Q: What does MN12-L give for AlN [Fm-3m] (+0.75% uniaxial strain along [001])?
A: The calculated smallest direct gap is 7.550 eV.
Measurements on AlN (F-43m) find a smallest direct gap of 5.93 eV (film, spectroscopic ellipsometry).

Task: estimate the evGW0@r2SCAN result for C14H12N2Se4 [P-1, #2] (at 2 gigapascals).
Answer: calculated smallest direct gap 1.830 eV

Q: What does non-SCC DFTB+LJ (tight binding) give for C22H14N2 [P2_1/c, #14]?
A: The calculated smallest direct gap is 2.501 eV.

Q: What does HSE06+D3(BJ) give for Pd3Nb2S8 [P-3m1, #164]?
A: The calculated smallest direct gap is 2.272 eV.

Q: What does hybrid DFT (HSE06) give for W3MoO12 [I4mm, #107] (+1.2% strain applied along the [100] axis)?
A: The calculated smallest direct gap is 1.444 eV, the median photon energy hν for optical transitions is 6.369 eV, the strain energy is 3.042 meV/atom and the σ_uniaxial (tensile > 0) is 6.087 GPa.

Task: estimate the DFT (LDA) result for bismuth tetroxide [C2/c, #15] (+3% biaxial (001) strain at constant perpendicular cell length).
Answer: calculated smallest direct gap 0.859 eV
As measured, unstrained BiO2 (C2/c) has an optical gap of 2.0 eV (at an unstated temperature).

Q: What does hybrid DFT (HSE06) give for RbNa5As2 [Immm, #71] (-1% equibiaxial strain in (010))?
A: The calculated smallest direct gap is 0.338 eV, the strain energy is 1.001 meV/atom and the ⟨σ∥⟩ (tension positive) is -0.371 GPa.

Task: estimate the GW (G0W0 from r2SCAN) result for CClN [Pmmn].
Answer: calculated smallest direct gap 9.814 eV

Task: estimate the DFT (LDA) result for AuTlI4 [C2/m, #12] (at 1 gigapascals) (remark: doubtful: the gap is so narrow that the bands may be crossed or inverted).
Answer: calculated smallest direct gap 0.268 eV

Q: What does DD-r2SCANH give for BeHg2Te3 [Cmc21]?
A: The calculated smallest direct gap is 1.055 eV and the median photon energy hν for optical transitions is 3.774 eV.

Q: What does hybrid DFT (HSE06) give for SrCa2Al4O9 [R32]?
A: The calculated smallest direct gap is 4.929 eV.

Q: What does DFT (LDA) give for scheelite calcium tungsten oxide?
A: The calculated smallest direct gap is 3.906 eV.

Q: What does r2SCAN0 give for ZnHfO3 [R3c]?
A: The calculated smallest direct gap is 6.655 eV.

Task: estimate the HSEsol result for silver aluminum diselenide [P-4m2, #115] (+1.5% equibiaxial strain in (001)).
Answer: calculated smallest direct gap 1.632 eV and median photon energy hν for optical transitions 6.312 eV
As measured, unstrained AgAlSe2 (I-42d) has a band gap of 2.55 eV.

Q: What does B3LYP give for La4SnPbO10 [P2/m, #10] (uniaxially strained by +4.5% along [010], zero transverse strain)?
A: The calculated smallest direct gap is 2.774 eV.

Q: What does hybrid DFT (HSE06) give for Al6GaP4As3 [R3m] (-1.6% biaxial strain in the (0001) plane)?
A: The calculated smallest direct gap is 2.837 eV, the strain energy is 6.823 meV/atom and the ⟨σ∥⟩ (tension positive) is -3.188 GPa.

Task: estimate the DFT-PBEsol result for Mg3LuAl2N3O3 [C2/m, #12].
Answer: calculated smallest direct gap 2.363 eV

Q: What does mBEEF give for SbNS2Cl6 [Immm, #71] (at 4 gigapascals)?
A: The calculated smallest direct gap is 1.761 eV.

Task: estimate the DFT-PBEsol result for CdZn3O4 [R-3m, #166] (-1% equibiaxial strain in (0001)).
Answer: calculated smallest direct gap 0.267 eV
As measured, CdZn3O4 (alloy, P63mc) has a band gap of 2.46 eV (film, near-band-edge luminescence).

Task: estimate the hybrid DFT (HSE06) result for MgBeHg4Se6 [P3m1, #156].
Answer: calculated smallest direct gap 0.422 eV

Task: estimate the hybrid DFT (HSE06) result for Ag5Se2Cl [C2/m, #12] (+2.4% biaxial (001) strain at constant perpendicular cell length).
Answer: calculated smallest direct gap 2.178 eV, reciprocal of the direction-averaged inverse hole effective mass 0.730 m₀, strain energy 7.003 meV/atom and ⟨σ∥⟩ (tension positive) 2.037 GPa

Task: estimate the LAK result for Zn2CdTe3 [Cmc2_1, #36].
Answer: calculated smallest direct gap 1.786 eV

Task: estimate the r2SCAN+rVV10 result for C6H14N8NiO2 [P21/c].
Answer: calculated smallest direct gap 1.562 eV

Task: estimate the LC-ωPBE result for MgGa2S2Se2 [P1, #1].
Answer: calculated smallest direct gap 8.355 eV, polycrystalline shear modulus in the Voigt-Reuss-Hill approximation 24.10 GPa, E_Hill 61.22 GPa, Voigt-Reuss-Hill Poisson ratio ν_VRH 0.270, longitudinal sound velocity vl (polycrystalline) 4.412 km s⁻¹ and aggregate shear-wave velocity VS 2.476 km s⁻¹